DFT results

Task: estimate the revPBE result for a neutral Hf vacancy in tetragonal Ru2HfSrSi2 (space group P4mm) (24-atom supercell, referenced to the pure elements) (remark: doubtful: it includes the strain energy of another functional's geometry).
Answer: formation energy 1.43 eV

Task: estimate the DFT (r2SCAN) result for the (010) surface of WMo (space group Cmmm) (18.0 Å film).
Answer: work function 4.74 eV

In the lab, In2O3 (Ia-3) shows an ionisation energy of 8.15 eV.
Q: What does rev-vdW-DF2 give for the (110) surface of In2O3 (space group C2/m) (6.4 Å film)?
A: The ionization potential is 7.06 eV.

Task: estimate the HSE03 result for a (001) slab of wolframite-type TaScO4 (t_film = 5.1 Å).
Answer: ionization potential 7.69 eV

Q: What does DFT (PBE) give for a (100) slab of orthorhombic PtTiSi2 (space group Pmn21) (t_film = 5.4 Å)?
A: The mean distance to the nearest neighbour is 2.477 Å, the distance between the film's outermost nuclei is 3.837 Å and the shortest distance between two atoms is 2.396 Å.

Q: What does DFT (r2SCAN) give for a (0001) slab of trigonal In3Ag2 (space group P-3m1) (t_film = 17.5 Å)?
A: The mean distance to the nearest neighbour is 2.853 Å, the distance between the film's outermost nuclei is 16.22 Å and the shortest distance between two atoms is 2.751 Å.

Task: estimate the DFT (PBEsol) result for monoclinic Cu5Pt (space group C2/m).
Answer: volume 12.0 Å³ per atom

Task: estimate the DFT (LDA) result for a neutral C vacancy (site 2 of 2) in graphite (C) (space group P63/mmc) (48-atom cell) (remark: doubtful).
Answer: net spin moment of the cell 0.208 μB and largest spin moment on one atom 0.015 μB

Task: estimate the PET-OMat-S+D3(BJ) (machine-learned potential) result for a (11-20) slab of trigonal AlIn3P4 (space group P3m1) (t_film = 8.1 Å).
Answer: surface energy 0.77 J/m²

Q: What does HSEsol give for a substitutional I impurity at the Se site (site 2 of 3) in a sheet of Mo2W2S5Se3 (11.1% I doping)?
A: The calculated gap between filled and empty levels is 1.122 eV, the net spin moment of the cell is 1 μB and the largest spin moment on one atom is 0.777 μB.

In experiments on bulk InSb (zinc blende, F-43m), the band gap is 0.23 eV (literature experimental data extrapolated to 0 K).
Task: estimate the DFT (PBEsol) result for a (110) slab of InSb (t_film = 13.8 Å).
Answer: calculated smallest direct gap 0.535 eV

Q: What does DFT (LDA) give for a substitutional Cd impurity at the In site in NaCl-type InP (1-in-16 replacement) (remark: doubtful)?
A: The density of states within about 0.4 eV of the Fermi level is 0.505 states/eV per atom.

In experiments on bulk AlAs (zincblende, F-43m), the smallest direct gap is 3.14 eV (300 K, transmission).
Task: estimate the HSE03 result for a (10-10) slab of wurtzite AlAs (t_film = 17.4 Å).
Answer: calculated smallest direct gap 2.184 eV

Task: estimate the DFT (PBEsol) result for Zn2Sn2GeO8 (space group C2/m).
Answer: calculated band gap 1.67 eV

Q: What does PBEsol+D3 give for a neutral As vacancy in Ga4As3P (space group P-43m) (32-atom cell, from the pure elements) (remark: doubtful: it includes the strain energy of another functional's geometry)?
A: The formation energy is 3.61 eV.

Task: estimate the PET-OMAD-S (machine-learned potential) result for tetragonal Sc2YN3 (space group I4/mmm).
Answer: formation energy -1.96 eV per atom